Simulation summary

formula; space group; functional; result; expt.
RbAu2; P6/mmm; r2SCAN+rVV10; ΔEf -0.16 eV/atom; -
BaCa(O₂)₂; C2/m, monoclinic; r2SCAN+rVV10; "density ρ 4.76 g/cc; formation energy with respect to competing phases 64 meV atom⁻¹; crystal binding energy relative to isolated atoms 4.77 eV/atom"; -
Re₂RuB; Cmcm, orthorhombic; DFT-r2SCAN; "density ρ 16.59 g/cc; formation energy with respect to competing phases 47 meV atom⁻¹; crystal binding energy relative to isolated atoms 7.08 eV/atom; electronic density of states at the Fermi level N(EF) 0.58 per eV per atom"; -
LiY₃SiSe₇; P6₃, hexagonal; r2SCAN+rVV10; "minimum principal strain per unit electric field along the polar axis -34.8 pC/N; maximum thickness-shear electromechanical coupling coefficient k² 32.3 %; maximum e31,f 2.10 C/m²; maximum piezoelectric energy-harvesting FOM (e31,f)²/(ε_0ε_r) 18.2 GPa"; -
BaHfTeSe₂; Pnma, orthorhombic; r2SCAN+rVV10; ΔEf -1.72 eV/atom; -
YRuP; Pnma, orthorhombic; BEEF-vdW; ΔEf -1.04 eV/atom; -
NaGaBrCl₃; Cm, monoclinic; DFT-HSE06; theoretical smallest direct gap 5.39 eV; -
LiNbS₂; R3m, rhombohedral; evGW0 from PBE; evGW0 direct band gap 1.97 eV; -
SrNiSn₃; I4mm, tetragonal; DFT-r2SCAN; V/N 24.5 Å³/atom; volume = 24.44 Å³/atom (diffraction)
titanite-type CaTiGeO₅; P2₁/c, monoclinic; r2SCAN with independent particles and HSE06's gap; "ε∞ (IPA) 3.88; Abbe's number 27.9; spread in the absorption edge across light polarizations 0.28 eV; abs. coeff. (589 nm) 0.00 per μm"; -
Ba(ClO4)2; Fddd; DFT-r2SCAN; magnetization M 0.00 μ_B/atom; -
Cs3PdF5; P4/mbm; DFT-HSE06; theoretical electronic band gap 4.72 eV; -
Tl₂TeO₃; P2₁/c, monoclinic; DD-RSH-CAM with spin-orbit coupling; theoretical electronic band gap 3.42 eV; -
NaCa₃Be₂Si₂S₂; R3̄m, rhombohedral; DFT-r2SCAN; magnetization M 0.00 μ_B/atom; -
Ca2GaSiC6; P-6m2; DFT-r2SCAN; "hyperbolic bandwidth 0.00 eV; chroma C* 14; L* 63; CIELAB a* 11; CIE b* -9; smallest principal plasma frequency ħω_p 1.59 eV"; -
PuPt₄Ge₁₂; Im3̄, cubic; DFT-PBEsol; magnetization M 0.00 μ_B/atom; -